{"compound": "SSeW", "space_group": "Cm, No. 8", "method": "HSE06@PBE", "calculated energy band gap [eV]": 1.3, "lab value": "SSeW (P3m1): optical gap 1.89 eV (film, 1 layer, 4 K, reflectance contrast and photoluminescence)"}
{"compound": "Ge3SeSn2Te4", "space_group": "Cm, No. 8", "system": "(010)-oriented surface, film thickness 6.3 Å", "method": "DFT-HSE06", "remark": "doubtful: the k-mesh, or the interpolation on it, may be too coarse", "calculated energy band gap [eV]": 0.7}
{"compound": "NiAs-type AlAs", "method": "DFT-PBE", "calculated energy band gap [eV]": 0.0, "lab value": "AlAs (zinc blende, F-43m): band gap 2.1 eV (photoresponse of surface barrier contact)"}
{"compound": "S2Sn", "space_group": "Fd-3m, No. 227", "method": "DFT-PBE", "calculated energy band gap [eV]": 1.2, "lab value": "S2Sn (hexagonal, P-3m1): band gap 2.3 eV"}